Calculated properties

- BaAlSiH in P-3m1: r2SCAN meta-GGA volume 21.4 Å³ per atom
- Sc3Fe8Al in P3m1: r2SCAN meta-GGA magnetic moment 0.00 μB per atom
- Rb3TlO3 in C2/m: DFT (PBE) density 5.02 g/cm³, energy above competing phases 11 meV/atom, cohesive energy 3.01 eV/atom
- AcAlCl6 in P-4: r2SCAN+rVV10 volume 33.6 Å³ per atom
- CsRbTaSbO6 in C2/m: r2SCAN meta-GGA calculated least direct gap 4.10 eV
- RbKSe in F-43m: r2SCAN+rVV10 shear modulus 7 GPa, Young's modulus 19 GPa
- RhTl in P6_3/mmc, spin-paired calculation: r2SCAN meta-GGA formation energy 0.18 eV per atom
- LiNiTiO4 in Imma: r2SCAN+U density 4.17 g/cm³
- CaMg4GeAs2 in P-3m1: HSE06 hybrid DFT calculated least direct gap 1.65 eV
- La2Pd2O5 in P42/m: r2SCANh volume 14.0 Å³ per atom; vs observed: volume 14.05 Å³/atom (diffraction)
- KC2N3 (potassium dicyanamide) in P1: HSE06 hybrid DFT calculated band gap 4.05 eV
- LiLuCd2 in Fm-3m: r2SCAN meta-GGA density 7.88 g/cm³, energy above competing phases 64 meV/atom, cohesive energy 2.24 eV/atom, states at Fermi level 0.54 per eV per atom
- Cr2SiO5 in C2/c: r2SCAN+U density 4.77 g/cm³, energy above competing phases 128 meV/atom
- CaPdSn in Pnma: DFT (PBE) volume 23.1 Å³ per atom
- fluorite-type rhodium dihydride: r2SCAN meta-GGA volume 6.8 Å³ per atom
- RuRh8 in I4/mmm: r2SCAN meta-GGA density 12.45 g/cm³, energy above competing phases -2 meV/atom, cohesive energy 5.52 eV/atom, states at Fermi level 1.02 per eV per atom
- Na2PtC2 in P-3m1: DFT (PBE) magnetic moment 0.00 μB per atom
- Zr3Zn in Pm-3m, (100) surface: r2SCAN meta-GGA surface energy 1.69 J/m²
- Lu4BiO4Br in Imma, gap: HSE06, wavelength: 589, thickness: 500: an independent-particle absorption spectrum (r2SCAN, shifted to HSE06's gap) calculated height of the onset of absorption above the band gap 0.16 eV, refractive index at 589 nm 3.31, birefringence at 589 nm 1.355
- Sc2FeOs3 in P6_3/mmc: r2SCAN meta-GGA formation energy -0.39 eV per atom
- Mn3PtC in Pm-3m: r2SCAN meta-GGA density 9.69 g/cm³, cohesive energy 4.94 eV/atom, states at Fermi level 0.38 per eV per atom
- MgSc2O4 in Fd-3m: DFT (PBE) magnetic moment 0.00 μB per atom
- Sc3AsS3 in Pc: HSE06 hybrid DFT calculated band gap 0.84 eV
- Pt2MnGa in I4/mmm: r2SCAN meta-GGA magnetic moment 1.09 μB per atom